Calculated properties

MACE-MPA-0 (a learned potential that was trained on PBE), at its own relaxed structure and not DFT's run on YAg2 (I4/mmm, tetragonal) finished: formation enthalpy = -0.34 eV atom⁻¹ [experimental value: formation enthalpy = -79.8 kJ/mol (high-temperature direct synthesis calorimetry)]
AM05 run on CsDyCdSe3 (Cmcm, orthorhombic) finished: cell parameter a = 4.239 Å, lattice parameter b = 16.183 Å, c-axis lattice parameter = 11.012 Å [experimental value: a = 4.242, b = 15.827, c = 11.083 Å (153 K, diffraction, on the paper's own axes)]
SCAN run on ScRh3 (Pm-3m) finished: cell parameter a = 3.882 Å [experimental value: a = 3.903 Å (polycrystal)]
LDA run on CeNi2Al3 (P6/mmm, hexagonal) finished: P-wave velocity = 6.20 km/s, transverse acoustic velocity = 3.58 km/s, Debye temp. = 476 K
BLYP run on Cs2ZnGe3Te8 (P212121, orthorhombic) (remark: it relaxed far from the starting structure) finished: cell parameter a = 8.582 Å, lattice parameter b = 16.681 Å, c-axis lattice parameter = 19.321 Å [experimental value: a = 8.134, b = 13.114, c = 18.826 Å (293 K, diffraction, on the paper's own axes)]
revTPSS run on cubic STO (remark: the highest polar mode's) finished: long-wavelength transverse optical (TO) phonon frequency = 533 cm⁻¹
BLYP run on goslarite (ZnSO4·7H2O) finished: calculated band gap = 4.52 eV
r2SCAN+rVV10 run on β-germanium nitride (P63/m, hexagonal) finished: atomisation energy per atom = 4.71 eV atom⁻¹